Calculated properties

PBE0@PBE run on ordered YIn₀.₅Ga₀.₅O₃ (P-6m2), +2% uniaxial strain along [11-20], other dimensions held finished: calculated direct gap Eg,dir = 4.869 eV
PBE0 run on ordered Si₀.₅Ge₀.₅ (Ama2), +4.5% shear strain between [001] and [010] finished: calculated direct gap Eg,dir = 1.430 eV
PBE0 run on ilmenite CdTiO3 (R-3) finished: calculated direct gap Eg,dir = 5.464 eV [experiment: CdTiO3 (R-3): band gap = 4.0 eV (film, 151.04 nm, UV-Vis transmission)]
GW (G₀W₀@PBE) run on AlBaSiH (P3m1), +3% biaxial strain in the (10-10) plane (remark: doubtful: the step to a band edge, which was taken from another method's bands, may not hold here) finished: calculated direct gap Eg,dir = 1.441 eV
DFT (PBE) run on ordered Sc₀.₅Al₀.₅N (P3m1) finished: calculated direct gap Eg,dir = 3.255 eV
DFT (PBEsol) run on ordered Mg₀.₅Zn₀.₅O (R3m), +2.4% biaxial strain in the (0001) plane, other dimensions held finished: calculated direct gap Eg,dir = 1.508 eV [experiment: Mg0.5Zn0.5O (alloy, P63mc): band gap = 4.5 eV (film)]
GLLB-SC run on K2NiF4-type ZrSr₂O₄ finished: calculated direct gap Eg,dir = 6.262 eV
MS2 run on yttrium monoaluminate (R-3c), -3.6% uniaxial strain along [0001] finished: calculated direct gap Eg,dir = 5.299 eV
GFN1-xTB (tight binding) run on ordered Sn₀.₂Si₀.₈C (R3m), -0.8% uniaxial strain along [1-100] finished: calculated direct gap Eg,dir = 2.898 eV
HSE06@PBE run on AlBAs₂ (I2₁2₁2₁), -2% uniaxial strain along [001] finished: calculated direct gap Eg,dir = 1.328 eV
HSE06@PBE run on HgMg₂S₂Se (Cm), on the lattice of Cd2HgS2Se finished: calculated direct gap Eg,dir = 2.442 eV
PBE+D3(BJ) run on Sn₂TiS₅Se (P3m1) finished: calculated direct gap Eg,dir = 0.222 eV
MS2 run on BiAl₂Se₄ (P4/nnc), on the lattice of Ga2BiSe4 finished: calculated direct gap Eg,dir = 2.580 eV
PBE0@PBE run on WZrO₅ (Pm) finished: calculated direct gap Eg,dir = 3.307 eV
DFT-LDA run on antifluorite dimagnesium germanide (Fm-3m) finished: calculated direct gap Eg,dir = 1.215 eV [experiment: smallest direct gap = 1.64 eV]
HSE06@PBE run on ordered LiTa₀.₅Nb₀.₅O₃ (R-3), at 9 GPa finished: calculated direct gap Eg,dir = 4.978 eV
SCAN run on ZrSnO₃ (Pm-3m) finished: calculated direct gap Eg,dir = 2.082 eV
GW (G₀W₀@PBE) run on Ga₅InP₃As₃ (P3m1) finished: calculated direct gap Eg,dir = 1.213 eV
HSE06 hybrid DFT run on ordered SrZr₀.₅Ti₀.₅O₃ (P4/mcc), +3% biaxial strain in the (001) plane finished: calculated direct gap Eg,dir = 3.952 eV
DFT (PBEsol) run on Sn₃TiS₇Se (P3m1) finished: calculated direct gap Eg,dir = 0.244 eV
DFT (PBEsol) run on Sn₃KP₃ (Pnma), -3.6% uniaxial strain along [010] finished: calculated direct gap Eg,dir = 1.377 eV
GFN1-xTB (tight binding) run on W2SSe3 (Pmn21), -2.25% biaxial strain in the (001) plane, other dimensions held finished: calculated direct gap Eg,dir = 1.351 eV
DFT (PBEsol) run on ordered ZnSn₀.₅Ge₀.₅O₃ (R3) finished: calculated direct gap Eg,dir = 1.125 eV
PBEsol+D3(BJ) run on orthorhombic silicon(IV) selenide finished: calculated direct gap Eg,dir = 1.877 eV